Computed values

PBEsol predicts that TiIn$_2$AlO$_6$ (R3, No. 146) (+2% (0001) biaxial strain) has a net spin moment of 0.06 Bohr magnetons per atom.

MS1 predicts that Hf$_3$Cr$_2$C$_2$N$_3$ (I4mm, No. 107) has a net spin moment of 0.56 Bohr magnetons per atom.

r2SCAN predicts that FeIr$_2$Co (Pmmn, No. 59) has a net spin moment of 0.97 Bohr magnetons per atom.

PBEsol gives CaVSe$_3$ (Pnma, No. 62) a net spin moment of 0.20 Bohr magnetons per atom.

OFR2 predicts that Eu$_2$O$_2$Se (P-3m1, No. 164) has a net spin moment of 2.40 Bohr magnetons per atom.

BEEF-vdW predicts that CoPt3 (Pm-3m) (-0.75% uniaxial strain along [110]) (remark: doubtful) has a net spin moment of 0.77 Bohr magnetons per atom. When unstrained Co0.25Pt0.75 (Pm-3m) is measured, the saturation moment per atom is 0.7 μB.

HLE16 predicts that H4FeO2Br2 (C2/m) has a net spin moment of 0.44 Bohr magnetons per atom.

HSE06 gives BaSrCaFeO6 (P42/mmc) a net spin moment of 0.40 Bohr magnetons per atom.